First-principles data

Crystal; Symmetry; System; Functional; Cell volume per atom [Å^3/atom]; measured
Ni3OsAs4Se4; P1; -; OFR2; 16.7; -
Ag₁₆Cd₇PdSi₈Se₂₄S₈; Cm, no. 8; -; HSEsol; 23.7; -
Ir₈Pd₃Hg₃ZnGa₃Al₆; Pmm2, no. 25; -; DFT (r2SCAN); 14.9; -
Ra₂P₂S₆; C2/m, no. 12; treated as non-magnetic; r2SCAN+rVV10; 25.0; -
(C6H8ON5)(NO3); P-1; -; r2SCAN+rVV10; 8.8; volume 9.16 Å³/atom (150 K, diffraction)
TaGaSn; P4/nmm, no. 129; -; DFT (r2SCAN); 19.3; -
BaRh₂Bi₂; P2₁/m, no. 11; -; r2SCAN+rVV10; 24.7; -
Li₂TiAs₂; P3̄m1, no. 164; -; r2SCAN+rVV10; 16.9; -
Nd₈BiO₄(AsO₄)₇; P1, no. 1; -; hybrid DFT (HSE06); 13.6; -
V₂Ru₃Te; I4/mmm, no. 139; -; DFT (r2SCAN); 17.9; -
LaAlB₄; Pbam, no. 55; -; DFT (r2SCAN); 11.3; -
NaYMgMoO₆; Pc, no. 7; -; DFT (r2SCAN); 11.3; -
SbAsTe₃; R3c, no. 161; treated as non-magnetic; r2SCAN+rVV10; 31.7; -
tantalum disilicide; I4/mmm, no. 139; -; DFT (r2SCAN); 14.5; TaSi2 (P6422): volume 14.47 Å³/atom (diffraction)
Ag₁₄Hg₆TcSi₇O₂₈; C2, no. 5; -; DFT (r2SCAN); 14.1; -
W₂Se₃S₄; P1, no. 1; treated as non-magnetic; r2SCAN+rVV10; 22.7; -
Hf3Ge2; Cmmm; -; DFT (r2SCAN); 19.3; -
NaNb₄In; P4/nmm, no. 129; -; r2SCAN+rVV10; 20.8; -
RhTaO4; P2/c; -; HSEsol; 10.8; -
ZnAlPS; R3m, no. 160; -; HSE06+D3; 19.5; -
ScSb2Te2; R-3m; -; r2SCAN+rVV10; 30.4; -
ScTiRu₄AlSi; P4/mmm, no. 123; -; DFT (r2SCAN); 13.9; -
Pd₂Cu₂Zn; R3m, no. 160; -; HSE06+D3; 12.7; -
NaAgMgSiO4; Pc; -; r2SCAN+rVV10; 12.6; -
K₂₈H₂₆O; Cm, no. 8; -; r2SCAN+rVV10; 22.6; -
iridium monosilicide; P2₁/c, no. 14; -; DFT (r2SCAN); 14.1; IrSi (Pnma): volume 13.99 Å³/atom (diffraction)
TaWTe₂S₂; R3̄m, no. 166; -; optB86b-vdW; 22.0; -
Bi2MgO6; P42/mnm; -; r2SCAN+rVV10; 12.6; -
Eu₄MgC₃P₂; C2, no. 5; -; DFT (r2SCAN); 20.4; -
BaPdS; I4/mmm, no. 139; -; DFT (r2SCAN); 28.9; -
Ca₅Ge₂Te₂; Cmce, no. 64; -; DFT (r2SCAN); 28.1; -
WRe₂Ge; Fm3̄m, no. 225; -; DFT (r2SCAN); 14.8; -